First-principles data

Compound, Symmetry, Case, Functional, Remark, Result, observed
reidite (ZrSiO4), I41/a, -, PET-OMAD-S (machine-learned potential), -, V/N 9.8 Å3/atom, volume = 9.81 Å³/atom (diffraction)
AuSbSe2, "P3m1, #156", -, TPSS, -, calculated band-gap energy 0.00 eV, -
marcasite-type FeSe2, Pnnm, -, GW (G0W0@PBE), -, calculated band-gap energy 0.66 eV, band gap = 0.9 eV
TaBiBr, R3m, at 1 GPa, DFT-PBE, -, average DOS within approximately ±0.2 eV of the Fermi level 0.631 states/eV per atom, -
SiSn, R3m, -1% biaxial strain in the (0001) plane, DFT-PBEsol, -, lattice strain perpendicular to the (0001) planes 0.539 %, -
SrCa6Cd, "P4/mmm, #123", -0.8% biaxial strain in the (001) plane, DFT-PBEsol, -, lattice strain perpendicular to the (001) planes 1.189 %, -
YAgGe, "P-62m, #189", "-3% uniaxial strain along [11-20], other dimensions held", DFT-r2SCAN, -, elastic strain energy 10.10 meV atom⁻¹; axial stress under uniaxial loading (tensile positive) -5.196 GPa, -
Mn5Si3-type Ti5Si3, -, -, DFT-PBE, -, crystal density 4.341 g/cm3; nearest-neighbor distance averaged over all atoms 2.566 Å; cell parameter a 7.465 Å; lattice constant c 5.130 Å; avg. 1NN shell distance (Ti site) 2.900 Å, "density = 4.32 g/cm³ (hexagonal, theoretical density), a = 7.465 Å (hexagonal)"
CuVSiO4, "Cmcm, #63", -, DFT-r2SCAN, -, net spin moment 0.00 μB per atom, -
NaYC2O6, C2, +1.6% uniaxial strain along [100], HSE06@PBE, -, calculated band-gap energy 6.76 eV, -
ordered LiTa0.5Nb0.5O3, "C2, #5", +1% uniaxial strain along [010], MS2, -, hole effective mass m_h* harmonically averaged over directions 1.570 m₀, -
ordered LuGa0.5Al0.5O3, "Cm, #8", -, SevenNet-l3i5 (machine-learned potential), -, wavenumber of the lowest-lying optical phonon at the Brillouin zone centre (negative if imaginary) 77.98 cm-1, -
MgCu3O4, "Amm2, #38", -, PET-OMat-S (machine-learned potential), without LO-TO splitting, top zone-centre optical mode 597 cm-1, -
monoclinic HfO2, P21/c, +2.4% biaxial strain in the (001) plane, MACE-MPA-0 (machine-learned potential), -, V/N 12.1 Å3/atom, unstrained HfO2 (P21/c): volume = 11.53 Å³/atom (diffraction)
PbMgSSe, P3m1, -, PET-MAD-S 1.6 (machine-learned potential), -, ΔE_f -0.97 eV per atom, -
Cd3MnTe4, "Pmm2, #25", +1.5% biaxial strain in the (001) plane, DFT-PBEsol, -, V/N 33.1 Å3/atom, -